[optB88-vdW] CdHgTe2 [P3m1], (11-20) surface, 6.8 Å film (remark: doubtful: it includes the strain energy of another functional's geometry): surface energy = 0.25 J/m²
[r2SCAN] CaPd2As2 [I4/mmm], (100) surface, 8.6 Å film: mean distance to the closest neighbouring atom = 2.581 Å, vertical distance between the film's topmost and bottommost nuclei = 6.931 Å, minimum nearest-neighbour distance = 2.437 Å
[PBE] NiAs-type vanadium monophosphide, (10-10) surface plane, slab thickness = 8.1 Å: electronic DOS in a window of about ±0.2 eV centered on the Fermi energy = 0.827 states/eV per atom, spin polarization near the Fermi level = 6.55 %, largest atomic spin magnetic moment = 0.704 μ_B
[rVV10] orthorhombic palladium diselenide [Pbca, orthorhombic]: length of lattice vector a = 6.335 Å, unit-cell parameter b = 6.337 Å, unit-cell parameter c = 6.336 Å [measured: a = 5.77, b = 5.91, c = 7.73 Å (orthorhombic puckered pentagonal layered, single crystal, 300 K, Pbca setting, single-crystal X-ray diffraction, on the paper's own axes)]
[PBEsol] Ti2Nb2C3N [I4/mmm] (remark: doubtful: it includes the strain energy of another functional's geometry): energy relative to the composition-weighted average of TiNbN₂ and TiNbC₂ in their P4/mmm forms = -37.93 meV atom⁻¹
[PBEsol] HfSnO₄ [Cmmm, orthorhombic], (100) surface plane, slab thickness = 10.1 Å: conduction band minimum below the vacuum level = 6.13 eV
[EAM (force field)] Au [Fm-3m], (111) surface, 16.5 Å film: surface energy = 1.20 J/m² [measured: Au (fcc, Fm-3m): mean surface energy = 1.4 J/m²]
[PBEsol] Ca₂Br₃Cl [Pm, monoclinic]: volume per atom = 30.8 Å3/atom
[PBE] HfTiO4 [P21/m], (010) surface, 5.5 Å film: ionization potential = 7.32 eV
[HSEsol] β-trisilicon tetranitride, (0001) surface plane, slab thickness = 7.3 Å: conduction band minimum below the vacuum level = 3.46 eV [measured: Si3N4 (amorphous): electron affinity = 2.1 eV]
[PBE+rVV10L] YSc₂N₃ [C2/m, monoclinic], oxygen substituting for nitrogen (site 3 of 4), site fraction 1/12 (remark: doubtful: it includes the strain energy of another functional's geometry): substitution energy = -3.22 eV
[PBEsol+D3(BJ)] BiSbTe₃ [P2/m, monoclinic], 2D sheet, layer count 1: conduction band minimum below the vacuum level = 4.36 eV